The (001) surface of neptunium antimonide NpSb (space group Fm-3m) (9.2 Å film) was studied in PBEsol+D3(BJ)-ATM, where its theoretical energy gap equals 0.0 eV. Within HSE06+D3, Li2H8AsPC2O6 (space group P21) is found to have a theoretical energy gap of 6.8 eV. CdHg₃S₃Se (space group P1) was studied in PBEsol+D3, where its theoretical energy gap equals 0.0 eV. Within HSE06, the scandium niobium boride ScNb₂B₆ (space group P6/mmm) is found to have a theoretical energy gap of 0.0 eV. Within PBEsol, the Hf-In compound HfIn₂ (space group I4₁/amd) is found to have a theoretical energy gap of 0.0 eV. Within r2SCAN, a thin film exposing the (101) face of Mg-Y compound Mg₅Y (about 13 Å thick ({301} on the underlying tetragonal axes)) is found to have a theoretical energy gap of 0.0 eV. Within PBEsol, the (001) surface of palladium gallium germanide Pd₈GaGe₂ (space group Immm) (11.6 Å film) is found to have a theoretical energy gap of 0.0 eV. Within sX-LDA, a thin film exposing the (10-10) face of rubidium sodium rhodium bromide Rb₂NaRhBr₆ (about 13 Å thick (on the ordered crystal's own axes), with Tl for the outermost Rb) is found to have a theoretical energy gap of 2.7 eV. Within HISS, a thin film exposing the (100) face of cadmium mercury telluride Cd₂HgTe₃ (about 14 Å thick ({11-20} on the underlying hexagonal axes), with Se for the outermost Te) is found to have a theoretical energy gap of 1.9 eV. Within HSE06, Sn₄Cd₅PbSe₂Te₈ (space group Amm2) is found to have a theoretical energy gap of 0.0 eV. Within rev-vdW-DF2, Y₂CBrCl (space group P1) is found to have a theoretical energy gap of 0.9 eV. In experiments on KGdS2 (R-3m), the band gap is 3.76 eV (doped, band edge in photoluminescence excitation). Within r2SCAN, the (11-20) surface of potassium gadolinium sulfide KGdS₂ (space group R-3m) (6.1 Å film) is found to have a theoretical energy gap of 1.8 eV. In4GaTe3Se2 (space group R-3m) was studied in r2SCAN+SOC, where its theoretical energy gap equals 0.0 eV. Within HISS, the (100) surface of Ca-Zn-Al compound CaZn₂Al₂ (space group I4/mmm) (8.2 Å film) is found to have a theoretical energy gap of 0.0 eV. Measurements on bulk ZrS (NaCl type, Fm-3m) find a band gap of 0 eV (a metal, no gap). Within MS1, the (100) surface of zirconium sulfide ZrS (space group P4/nmm) (16.1 Å film) is found to have a theoretical energy gap of 0.0 eV. Within HSEsol, the Sc-Ag-In compound Sc₅Ag₄In (space group P4/mmm) is found to have a theoretical energy gap of 0.0 eV. A thin film exposing the (100) face of V-Rh compound VRh₂ (about 10 Å thick, with Pt for the outermost Rh) was studied in HSE06, where its theoretical energy gap equals 0.0 eV. Within HSE06, the (110) surface of Mg-Sc-Ru compound Mg₃Sc₄Ru (space group P4/mmm) (9.1 Å film) is found to have a theoretical energy gap of 0.0 eV. The (001) surface of YPdAl (space group Pnma) (3.8 Å film) was studied in HSE03, where its theoretical energy gap equals 0.0 eV. Within HSE06, TiV5 (space group C2/m) is found to have a theoretical energy gap of 0.0 eV. Within HSE06, the (100) surface of BaCoTe₂O₈ (space group C2/m) (8.5 Å film) is found to have a theoretical energy gap of 2.5 eV. Within HSE12s, the (110) surface of cobalt nickel zinc germanide CoNiZnGe (space group F-43m) (6.0 Å film) is found to have a theoretical energy gap of 0.0 eV. A (11-20) film of PdAgSn2 (about 10 Å thick, with Bi for the outermost Sn) was studied in r2SCAN, where its theoretical energy gap equals 0.0 eV. When TiCo (Pm-3m) is measured, the band gap is 0 eV (a metal, no gap). TiCo (space group Pnma) was studied in HISS, where its theoretical energy gap equals 0.0 eV. Within HSE03+SOC, the La-Zn-In compound La₃ZnIn₂ (space group P4/mmm) is found to have a theoretical energy gap of 0.0 eV. In experiments on bulk Al2S3 (wurtzite), the band gap is 4.1 eV (298 K). The (100) surface of aluminum sulfide Al₂S₃ (space group C2/m) (14.9 Å film) was studied in GW (G0W0 from r2SCAN), where its theoretical energy gap equals 3.5 eV. Within HSE06, the (11-20) surface of Ga₃N₂P (space group P3m1) (5.1 Å film) is found to have a theoretical energy gap of 1.7 eV. Within LC-ωPBE, the cesium rubidium sodium selenide CsRbNa₂Se₂ (space group P4mm) is found to have a theoretical energy gap of 7.5 eV. Within HISS, a (100) film of Mg2Ag2In (about 8 Å thick (on the ordered crystal's own axes), with Hg for the outermost Ag) is found to have a theoretical energy gap of 0.0 eV. Within PBEsol, the (110) surface of Cu-Au-Sn compound CuAu₅Sn₄ (space group I4) (5.9 Å film) is found to have a theoretical energy gap of 0.0 eV. The (001) surface of vanadium silver telluride V₄AgTe₈ (space group F-43m) (5.4 Å film) was studied in HSE06, where its theoretical energy gap equals 0.0 eV. The (100) surface of ordered AgTe₀.₅S₀.₅ (space group Cmc2₁) (11.1 Å film) was studied in HSE12s, where its theoretical energy gap equals 1.1 eV.